Computed values

Nb1 O5 V1 (Cm, no. 8), neutral niobium-on-vanadium antisite defect (Nb_V), 28-atom supercell
functional: DFT-HSE06
calculated maximum bandgap in the neighbourhood of the Fermi energy: 3.185 eV
calculated HOMO-LUMO energy gap ΔE_HL: 3.185 eV

Bi1 Se4 Ta1, free-standing 2D crystal
functional: DFT-PBEsol
E_vac − E_F: 5.6 eV

InAl2N3, (11-20) film, about 10 Å thick (on the ordered crystal's own axes), with Y for the outermost In
functional: DFT-PBE
avg. NN distance r_NN: 1.914 Å
thickness between the outermost atoms: 8.988 Å
distance from a substituted site to the nearest host atom in the film: 2.147 Å

Hf1 S4 Sn1(110) (Imma, no. 74), thickness t = 10.2 Å
functional: DFT-r2SCAN
remark: doubtful: it includes the strain energy of another functional's geometry
surface energy: 0.4 J/m2

Co1 Ga1 Na2 O4(010) (C2/m, no. 12), thickness t = 7.3 Å
functional: DFT-HSE06
remark: doubtful: the step to a band edge, which was taken from another method's bands, may not hold here
valence band maximum below the vacuum level: 4.8 eV

CuHFCl (R3m), sheet, 4 layers
functional: r²SCAN+D3(BJ)-ATM
remark: doubtful
E_vac − E_F: 9.7 eV

ordered Ga0.25Al0.75N (P-43m, no. 215), carbon dopant on a nitrogen site (CN), on 1 of 16 sublattice sites
functional: DFT-PBEsol
lattice parameter a: 4.422 Å
mean dopant–neighbour distance over the 4 closest atoms: 1.957 Å
relative change in volume per atom: 1.075 %

Al1 Ga1 In1 P3(010) (Imm2, no. 44), thickness t = 5.9 Å
functional: PBE+D3(BJ)
conduction band minimum below the vacuum level: 4.9 eV

Ta2VMn3Sn2 (Amm2)
functional: DFT-PBE
remark: doubtful: it includes the strain energy of another functional's geometry
enthalpy of mixing ΔH_mix from the P-6m2 end members V3Mn3Sn2 and Ta3Mn3Sn2: 10.10 meV per atom

Pd2AuSn2 (P3m1), (11-20) surface, 6.7 Å film
functional: DFT-PBEsol
surface energy: 0.9 J/m2

WIr3O8 (Cmmm)
functional: vdW-DF-cx
average DOS within approximately ±0.4 eV of the Fermi level: 0.430 states/eV per atom

ordered Ge0.875Si0.125 (R3m, no. 160), neutral germanium-site vacancy (VGe) (site 4 of 7), 32-atom host supercell, Ge-rich regime
functional: LAK
remark: doubtful
E_f: 2.7 eV

niobium(V) oxide (P21/m, no. 11)
functional: DFT-PBE
remark: doubtful
m_e*: 1.00 m_0
expt.: Nb2O5 (α): electron mass 4 m_e (oxygen-deficient, n-type, Seebeck effect)

Ca1 F4 Pb1 (P21/m, no. 11)
functional: PET-MAD-S 1.6 (machine-learned potential)
min. optical phonon freq. at Γ (imag. as negative): 56.79 cm-1

ordered Zr0.5Ti0.5O2 (I-4m2, no. 119), neutral zirconium-site vacancy (VZr), 30-atom simulation cell, -1% equibiaxial strain parallel to (001)
functional: DFT-PBE
net μ_spin per cell: 4 μ_B
largest local spin magnetic moment μ_spin: 0.620 μ_B

InAs (R-3m), Cd substituting for In, under +0.8% of biaxial strain in the (111) plane, 1 in 16
functional: DFT-PBEsol
lattice parameter a: 4.030 Å
lattice parameter c: 9.648 Å
mean dopant–neighbour distance over the 6 closest atoms: 2.839 Å
relative change in volume per atom: -0.385 %

Al1 Ga1 O4 Zn1 (Imma, no. 74)
functional: HSE06@PBE
calculated electronic band gap: 5.1 eV

As1 Bi1 Br1 Na1 (R3m, no. 160)
functional: SevenNet-0+D3(BJ) (machine-learned potential)
volume per atom: 28 A^3/atom

Bi1 In2 Ni6 Sb1 (P2, no. 3), neutral nickel-site vacancy (VNi) (next to 2 Bi, 3 In, 5 Ni and 1 Sb), 30-site supercell, all Δμ = 0 relative to the elemental phases
functional: DFT-r2SCAN
remark: doubtful: it includes the strain energy of another functional's geometry
E_f: 0.4 eV

CuPt-ordered In2AsSb (R3m), (11-20) surface, 4.5 Å film
functional: DFT-PBEsol
surface energy: 0.4 J/m2

MgZnO2 (R3m), (11-20) surface, 9.8 Å film
functional: DFT (LDA)
calculated minimum direct band gap: 1.876 eV
expt.: MgZnO2 (alloy, P63mc): band gap 4.5 eV (film)

RuBr3 (P63/mcm), neutral Ru interstitial, under +1.2% of biaxial strain in the (0001) plane, 24-atom cell, Br-rich
functional: rev-vdW-DF2
E_f: 3.8 eV

ordered InTe0.25S0.75, free-standing 2D crystal
functional: DFT-HSE06
remark: doubtful
valence band maximum below the vacuum level: 6.1 eV

ordered AlTe0.5Se0.5 (P-6m2, no. 187)
functional: PET-OMat-S+D3(BJ) (machine-learned potential)
C44: 8.00 GPa
maximum zone-centre vibrational frequency of the computational cell: 446.8 cm-1